DFT results

When tetragonal BaSe₃ (space group P4̄2₁m, tetragonal) is calculated with DFT (PBEsol), the elastic tensor component C13 is 21.68 GPa, the elastic tensor component C33 is 53.75 GPa, the elastic tensor component C44 is 29.11 GPa, the polycrystalline Poisson's ratio ν (Hill average) is 0.233, the aggregate compressional wave velocity VP is 3.411 km s⁻¹ and the isotropic aggregate VS is 2.012 km s⁻¹.
When Mg4AgAu3Sb4 (space group P-43m) is calculated with LAK (remark: doubtful: it includes the strain energy of another functional's geometry), the energy relative to the composition-weighted average of MgAgSb and MgAuSb in their F4̄3m forms is 2.017 meV atom⁻¹.
When cubic Mg₂Sn (external pressure of 1.5 GPa) is calculated with DFT (PBEsol), the a is 6.670 Å, the crystallographic density Dx is 3.745 g/cc, the average nearest-neighbour interatomic distance is 2.888 Å, the minimum first-shell coordination distance d_min of Mg is 2.888 Å, the longest Mg–X distance (X = first-shell neighbor) is 2.888 Å and the (V − V0)/V0 is -3.150 %. Experiment gives Mg2Sn (Fm-3m) at ambient pressure a = 6.765 Å (300 K) and a density of 3.6 g/cm³ (300 K).
When zinc-blende BeS (space group F-43m) is calculated with DFT (PBEsol), the average volume per atom is 14.2 Å³/atom.
We ran DFT (LDA) on cubic Tl₃TaO₄ (space group I4̄3m, cubic) (remark: doubtful: it includes the strain energy of another functional's geometry) and found that its E_f is -1.64 eV atom⁻¹.
When trigonal InAl₂As₃ (space group P3m1, trigonal) is calculated with LAK, the average volume per atom is 25.6 Å³/atom.
We ran PBEsol on HSE06 bands+SOC on rhombohedral ZnSiN₂ (space group R3m, rhombohedral) and found that its isotropic average of the electron mobility at T = 300 K is 779.6 cm2/V·s, its ab-plane electron mobility μe at T = 300 K is 921.5 cm2/V·s, its electron mobility (∥ c, 300 K) is 495.8 cm2/V·s, its electron mobility μn (avg. in strained plane, T = 300 K) is 921.5 cm2/V·s, its out-of-plane component of the electron mobility μn under in-plane strain (300 K) is 495.8 cm2/V·s and its isotropically averaged hole mobility (T = 300 K) is 50.08 cm2/V·s.
When hcp Y (space group P6₃/mmc, hexagonal) is calculated with MEAM (force field), the B0 is 45 GPa. Experiment gives it a bulk modulus of 41.2 GPa (hexagonal).
We ran PET-OMAD-S (machine-learned potential) on cubic ordered Cd₀.₇₅Hg₀.₂₅S (space group P4̄3m, cubic) and found that its isotropic aggregate VS is 1.714 km s⁻¹ and its Debye characteristic temperature from elastic data is 197.2 K.
We ran DFT (PBEsol) on B3PN2 (space group Imm2) and found that its B0 is 272 GPa.
We ran PBE+D3(BJ) on zinc-blende InP (space group F-43m) (-1.2% uniaxial strain along [111]) and found that its electron effective mass m* is 0.05 m₀. Experimentally, unstrained InP (F-43m) has an electron mass of 0.079 m_e (interband magnetooptic transitions).
We ran DFT (PBE) on rhombohedral ScYN₂ (space group R3m, rhombohedral) (lattice parameters set to ScInN₂ values) and found that its electron effective mass m* is 0.95 m₀.
We ran DFT (PBEsol) on CrB-type CaSi (external pressure of 8 GPa) and found that its longest Ca–X distance (X = first-shell neighbor) is 3.746 Å and its (V − V0)/V0 is -10.61 %.
When cubic FeAg₃ (space group Pm3̄m, cubic) is calculated with DFT (PBE) (remark: not the ground state; doubtful: it includes the strain energy of another functional's geometry), the E_f is 0.37 eV atom⁻¹.
We ran DFT (r2SCAN) on rhombohedral GeTe ((0001) biaxial strain, ε = +0.8%) and found that its lattice strain Δd/d0 of the (0001) planes is -0.821 %.
When orthorhombic TaWMo₂ (space group Cmm2, orthorhombic) is calculated with PET-OMAD-S (machine-learned potential), the E_f is -0.04 eV atom⁻¹.
We ran DFT (r2SCAN) on tetragonal LiSnP (space group P4/nmm, tetragonal) and found that its average volume per atom is 22.2 Å³/atom.
We ran PET-OMat-S (machine-learned potential) on tetragonal PbTiO3 (space group P4mm) (-1% biaxial strain in the (001) plane) (remark: doubtful: it relaxed to a cell whose proportions differ from the given one's by over 8%) and found that its strain energy is 1.465 meV atom⁻¹ and its average in-plane stress (σxx + σyy)/2 (tensile > 0) is -1.675 GPa.
When γ-VH₂ (space group Fm3̄m, cubic) ((001) biaxial strain, ε = -1.5%) is calculated with DFT (PBEsol), the crystallographic density Dx is 4.958 g/cc, the average nearest-neighbour interatomic distance is 1.793 Å, the minimum first-shell coordination distance d_min of H is 1.793 Å, the longest H–X distance (X = first-shell neighbor) is 1.793 Å and the lattice strain Δd/d0 of the (001) planes is 1.262 %. When unstrained VH2 (Fm-3m) is measured, the density is 4.51 g/cm³.
We ran DFT (r2SCAN) on rhombohedral Cu₂ScGaO₄ (space group R3̄m, rhombohedral) (periodic 1/1 multilayer) and found that its crystallographic density Dx is 5.332 g/cc, its average nearest-neighbour interatomic distance is 1.894 Å, its a is 3.099 Å, its lattice parameter c is 34.34 Å, its average distance between Ga and its 6 nearest neighbours is 2.034 Å and its average distance between Sc and its 6 nearest neighbours is 2.087 Å.
When trigonal InB₂N₃ (space group P3m1, trigonal) is calculated with DFT (PBEsol), the computed electronic band gap is 0.47 eV.
We ran DFT (PBE) on tetragonal HfZr₂NbN₄ (space group I4̄m2, tetragonal) (remark: doubtful: it includes the strain energy of another functional's geometry) and found that its E_f is -1.55 eV atom⁻¹.
We ran MACE-MPA-0 (machine-learned potential) on TiTaRu2 (space group P4/mmm) and found that its average volume per atom is 15.2 Å³/atom.
When β-cristobalite SiO₂ (space group I4̄2d, tetragonal) is calculated with PET-OMAD-S+D3(BJ) (machine-learned potential), the average volume per atom is 14.4 Å³/atom. Measurements on SiO2 (P3221) find a volume of 13.03 Å³/atom (diffraction).